With PBEsol, we obtain for ScAlSe2O6F2 [Pm, monoclinic] a harmonic average of the effective mass of holes over crystal directions of 2.102 m_0. Calculations on MgNb2O6 [C2/m] with PBEsol yield a K_0 of 112 GPa. Calculations on Ga2AlPBi2 [Imm2, orthorhombic] with PBEsol (remark: without LO-TO splitting) yield a highest phonon wavenumber at q = 0 (without LO–TO splitting) of 356 cm⁻¹. With r²SCAN, we obtain for K2CaI4 [C2/m, monoclinic] a mean high-frequency relative permittivity of 3.117 and a static refractive index n(0) averaged over directions of 1.766. Calculations on YAlF6 [Fm-3m, cubic] with PBEsol yield an E_f of -3.85 eV per atom. With r²SCAN, we obtain for HgZn4S5 [I-4, tetragonal] ((001) biaxial strain, ε = +1.6%) an a-axis lattice constant of 8.809 Å, a lattice parameter c of 5.389 Å, a mass density of 4.943 g/cm³, an average distance from each atom to its closest neighbor of 2.366 Å, a minimum first-shell coordination distance d_min of Zn of 2.344 Å and a longest Zn–X distance (X = first-shell neighbor) of 2.356 Å. Calculations on Ti2TaNbN4 [P3m1, trigonal] with PBEsol (remark: without LO-TO splitting) yield a highest phonon wavenumber at q = 0 (without LO–TO splitting) of 655 cm⁻¹. Calculations on HgTe [P42/mnm] (+1% biaxial strain in the (001) plane) with PBEsol yield a strain-induced change in total energy of 1.156 meV per atom and a half-trace of the in-plane stress tensor (compression negative) of 0.506 GPa. With HSE06, we obtain for Heusler FeCo2Ga ([111] axis strained uniaxially by -0.75%) a volume per atom of 12.2 Å^3/atom. Experimentally, unstrained FeCo2Ga (Fm-3m) has a volume of 11.80 Å³/atom (diffraction). Calculations on Ba2GeTe4 [P21/m] with r²SCAN (remark: without LO-TO splitting) yield a highest phonon wavenumber at q = 0 (without LO–TO splitting) of 233 cm⁻¹. With HSE06, we obtain for Cs2Rb3AgO2Te [Pmm2, orthorhombic] (remark: doubtful: it includes the strain energy of another functional's geometry) a mixing enthalpy with respect to P4/mmm Cs5AgO2Te and P4/mmm Rb5AgO2Te of 3.921 meV per atom. With evGW0@PBEsol, we obtain for Au3TaTe4 [P-43m, cubic] a computed band gap of 1.69 eV.